Task: estimate the r2SCAN result for RbBrCl2 [R-3m] (-1% biaxial strain in the (0001) plane).
Answer: conduction-band effective mass 1.15 m0

Q: What does HSE06 give for monoclinic CrMn$_2$S$_6$ [No. 12]?
A: The net spin moment is 0.91 Bohr magnetons per atom.

Q: What does r2SCAN give for tetragonal Pd$_6$MnZn [No. 123]?
A: The N(E) within ~0.2 eV of E$_F$ is 0.919 states/eV per atom, the degree of spin polarisation around E$_F$ is -17.48 % and the largest local spin magnetic moment μ$_{spin}$ is 4.129 Bohr magnetons.

Q: What does HSE06 give for tetragonal Hg$_3$AuCa [No. 107]?
A: The enthalpy of formation is -0.34 eV atom⁻¹.

As measured, Al3ScC3 (P63/mmc) has a volume of 11.68 Å³/atom (diffraction).
Q: What does r2SCAN+rVV10 give for hexagonal Al$_3$ScC$_3$ [No. 194]?
A: The volume per atom is 11.5 Å³ per atom.

Q: What does PBEsol give for hexagonal Ni$_3$TiSiGe [No. 187] (under an applied pressure of 6 GPa)?
A: The volume per atom is 11.9 Å³ per atom.

Q: What does HSE06 give for InAl2NP2 [P3m1] (remark: doubtful: it includes the strain energy of another functional's geometry)?
A: The enthalpy of formation is -0.38 eV atom⁻¹.

Task: estimate the PBEsol result for rhombohedral NiCoTa$_2$Si$_2$ [No. 166].
Answer: bulk modulus B$_0$ 190 GPa

Task: estimate the HSE06 result for cubic H$_8$N$_2$ClF [No. 216].
Answer: theoretical energy band gap 7.09 eV

Q: What does r2SCAN give for monoclinic InZnCuSe$_3$ [No. 8]?
A: The bulk modulus B$_0$ is 62 GPa.

Task: estimate the r2SCAN result for monoclinic Cu$_3$AsS$_3$Se [No. 8] (-0.75% equibiaxial strain in (010)).
Answer: lattice constant a 7.515 Å, b lattice parameter 7.554 Å, cell length c 6.455 Å, ρ 4.889 g/cm^3, average nearest-neighbor distance 2.274 Å and distance from sulfur to the closest atom in its first coordination shell 2.255 Å

Task: estimate the r2SCAN result for trigonal Mg$_6$Cd$_2$S$_5$Te$_3$ [No. 156] (-0.5% equibiaxial strain in (0001)).
Answer: conduction-band effective mass 0.29 m0

Q: What does r2SCAN give for orthorhombic Hg$_3$CdSe$_2$Te$_2$ [No. 35]?
A: The ρ is 7.214 g/cm^3, the average nearest-neighbor distance is 2.722 Å, the lattice constant a is 9.029 Å, the b lattice parameter is 9.031 Å, the cell length c is 6.365 Å and the average Cd-site bond length (4 nearest neighbors) is 2.753 Å.

Task: estimate the TM result for LiTiPtGa [F-43m].
Answer: theoretical energy band gap 1.20 eV

Task: estimate the PBEsol result for monoclinic GaAl$_3$CoRuSc$_3$ [No. 6] (ordering with Pm symmetry, 33% of pairs unlike).
Answer: enthalpy of formation -0.56 eV atom⁻¹

Q: What does PBEsol+DMFT give for trigonal NiPt$_2$Fe$_3$ [No. 156]?
A: The largest long-lived d-shell local moment in the paramagnetic state is 2.630 Bohr magnetons and the largest instantaneous d-shell magnetic moment is 2.827 Bohr magnetons.